Computed values

According to r²SCAN, Co2Al3 (P-3m1, trigonal) has a shear modulus of 89 GPa and an elastic modulus of 217 GPa.
According to r²SCAN, ZrGeSi (1 5 1) (Cmcm, orthorhombic) has an electron work function of 4.22 eV.
At the r²SCAN level, Nb5AlC2 (Immm, orthorhombic) shows a compression modulus of 206 GPa.
Experiment gives Ag3AsS4 (Pmn21) a volume of 22.33 Å³/atom (diffraction). At the r2SCANh level, Ag3AsS4 (Pmn2_1, orthorhombic) shows a volume per atom of 22.6 A^3/atom.
According to optB86b-vdW, GeSiSe3 (C2/m, monoclinic) has an E_f of -0.29 eV per atom.
According to the study of a defect (r2SCAN, against HSE06's band edges), V on Ti's site in Sr4Ti3O10 (I4/mmm) has a defect formation energy at mid-gap under the most favorable growth conditions of -0.59 eV.
According to the study of doping limits (r2SCAN+rVV10, against HSE06's band edges), ordered ZnSe0.5S0.5 (P-4m2, tetragonal) has an n-type doping limit below the CBM of 0.05 eV, an E_pin(p-type) − E_VBM of -0.45 eV and a minimum of the electron and hole doping limits of -0.45 eV.
At the RPBE level, Ni3RhSi4 (0 1 2) (P2_1/m, monoclinic) (non-spin-polarized) shows an electron work function of 4.52 eV.